Calculated properties

compound, space group, case, theory, calculated band gap Eg [eV], experiment
SrPt2SiAl, I-4m2, -, DFT-HSE06, 0.00, -
rutile-type ZrO₂, -, (001) plane strained biaxially by +3%, WC, 3.42, unstrained ZrO2 (P21/c): band gap 5.5 eV
MgCd2O3, Immm, -, WC, 0.32, -
CdZn₃Se₃Te, "Cm, no. 8", -, r2SCANh, 1.41, -
TiSiC₂, "P4̄m2, no. 115", -1% uniaxial strain parallel to [001], evGW0@r2SCAN, 1.01, -
Cs2Li4LaAcAs4, C2/m, -, WC, 0.97, -
HGaO₂, "R3̄m, no. 166", fixed HAlO₂ cell, DFT-PBEsol, 4.63, "HGaO2 (α, orthorhombic, Pnma): optical gap 5.27 eV (direct allowed, sol-gel film on quartz annealed at 300 C, UV-VIS absorption)"
KRhTe₂, "R3̄m, no. 166", -, M06-HF, 5.39, -